Calculated properties

- TaNb₂AsSb₂ (space group Imm2): DFT-PBEsol formation energy -0.29 eV per atom
- karelianite (V₂O₃), -2% (101̄0) biaxial strain: PBEsol+DMFT largest lasting moment of a d shell in the paramagnet 1.044 μB, largest instantaneous moment of a d shell 1.868 μB, mass enhancement of the quasiparticles 2.893
- KLiHgF₆ (space group P312): DFT-PBEsol volume 16.2 Å³ per atom
- powellite (CaMoO₄): DFT (LDA) volume 12.1 Å³ per atom; vs experiment: volume 12.99 Å³/atom (298 K, diffraction)
- Ba₂VS₂Se₂ (space group I4/mmm): DFT-PBEsol transverse speed of sound in a polycrystal 2.329 km/s, elastic Debye temperature 265.7 K
- Ca₄N₂ClI (space group R3̄m): GAM hole mass (harmonic mean over directions) 0.768 m_e, shear modulus (Hill average) 31.54 GPa, Young's modulus (Hill average) 78.38 GPa, elastic constant C11 108.8 GPa, elastic constant C12 34.93 GPa
- BaSr3Zn2 (space group P4mm): DFT (r2SCAN) resistivity from phonons at 300 K (in the basal plane) 34.13 μΩ cm, resistivity from phonons at 300 K (along c) 48.84 μΩ cm, electron-phonon coupling constant λ 0.317, electrons' mean free path at 300 K 6.626 nm
- ZnSnP₂ (space group P4̄m2), P = 4 GPa: DD-RSH-CAM calculated band gap 1.40 eV; vs experiment: ZnSnP2 (I-42d) at ambient pressure: band gap 1.66 eV
- Mg₂SnZnO₄ (space group Pmm2): r²SCAN+rVV10 hole mass (harmonic mean over directions) 0.870 m_e, shear modulus (Hill average) 57.41 GPa, Young's modulus (Hill average) 148.9 GPa, Poisson's ratio (Hill average) 0.297, longitudinal speed of sound in a polycrystal 6.157 km/s
- cubic SrF2 (space group Fm-3m): DFT-PBEsol volume 16.0 Å³ per atom; vs experiment: volume 15.54 Å³/atom (diffraction)
- Ti₄ZnInO₂ (space group P6̄m2): DFT (r2SCAN) lowest optical phonon at the zone centre (negative if imaginary) 73.11 cm⁻¹
- KIF2 (space group P63/mmc), +3% biaxial strain in the (10-10) plane: PET-MAD-S 1.6 (machine-learned potential) volume 27.0 Å³ per atom
- ullmannite-type IrSbSe (space group P2₁3): DFT (r2SCAN) Poisson's ratio (Hill average) 0.239, longitudinal speed of sound in a polycrystal 4.943 km/s, transverse speed of sound in a polycrystal 2.894 km/s, elastic Debye temperature 351.1 K
- Mg₂Zn₃S₄Se (space group I4̄m2): DFT (r2SCAN) (remark: doubtful: two programs disagree under PBEsol) lowest optical phonon at the zone centre (negative if imaginary) 59.84 cm⁻¹
- BaCaMo₂N₂ (space group P4̄m2): PET-MAD-S 1.6 (machine-learned potential) formation energy -0.33 eV per atom
- Ba₂SrNP (space group P4/mmm): DFT-PBEsol formation energy -0.73 eV per atom
- LaPd₄Pt (space group Cmmm): PET-OMat-S (machine-learned potential) bulk modulus 131 GPa
- Sn₆SiO₈ (space group F4̄3m), P = 10 GPa: DFT-PBEsol (remark: without LO-TO splitting) highest zone-center phonon 926 cm⁻¹
- CsLiMnTe2 (space group I-4m2): PBEsol+U (remark: not the ground state) hole mass (harmonic mean over directions) 0.469 m_e, largest spin moment on one atom 4.533 μB
- PbBr2 (space group P42/mnm): hybrid DFT (HSE06) calculated band gap 3.36 eV; vs experiment: PbBr2 (Pnma): band gap 4.1 eV (8 K, two-photon excitation spectroscopy)
- V₂Ni₅Pd (space group I4/mmm): hybrid DFT (HSE06) density of states within about 0.4 eV of the Fermi level 0.481 states/eV per atom, spin polarisation near the Fermi level 57.06 %, largest spin moment on one atom 1.508 μB, energy of mixing from VPd3 and VNi3 in the Pm-3m structure 33.59 meV/atom
- BaCu₂TiS₃Se (space group P1): DFT (r2SCAN) lattice constant a 6.175 Å, lattice constant b 6.262 Å, lattice constant c 6.302 Å, density 4.307 g/cm³, mean distance to the nearest neighbour 2.418 Å
- GaSeI (space group C2/m), keeping the AlSeI lattice: HSE06+D3 calculated smallest direct gap 2.089 eV
- CaO, +1.6% biaxial strain parallel to (111), zero out-of-plane strain: SevenNet-l3i5 (machine-learned potential) energy relative to the unstrained cell 5.539 meV/atom, mean in-plane stress, positive in tension 3.787 GPa
- Na₂YBiTe₃Se (space group Pm), +2% biaxial strain parallel to (010), zero out-of-plane strain: hybrid DFT (HSE06) calculated smallest direct gap 2.200 eV
- HfV₂S₄Se₂ (space group P3̄m1): rVV10+SOC magnetic moment 0.23 μB per atom
- CaSnN2 (space group I-42d): SOGGA lowest optical phonon at the zone centre (negative if imaginary) 153.6 cm⁻¹
- La₄Mg₃Ga (space group R3̄m), +1.5% strain applied along the [11̄00] axis: DFT (r2SCAN) (remark: without LO-TO splitting) highest zone-center phonon 204 cm⁻¹
- Ba₃In₂As₄ (space group C2/m): DFT (r2SCAN) hole mass (harmonic mean over directions) 0.506 m_e
- Hf₂AgIn (space group P4/mmm): DFT-PBEsol bulk modulus 118 GPa
- RuPt₂Zn (space group I4̄m2): DFT (r2SCAN) density of states within about 0.2 eV of the Fermi level 0.924 states/eV per atom, mean Fermi velocity 2.079 10⁵ m/s, Drude plasma energy (mean over directions) 2.964 eV, Drude plasma energy (in the basal plane) 3.053 eV, Drude plasma energy (along c) 2.777 eV, resistivity times mean free path, ρλ (mean over directions) 16.76 10⁻¹⁶ Ω m²
- Zn₂TiSnO₆ (space group R3): r²SCAN+rVV10 formation energy -2.24 eV per atom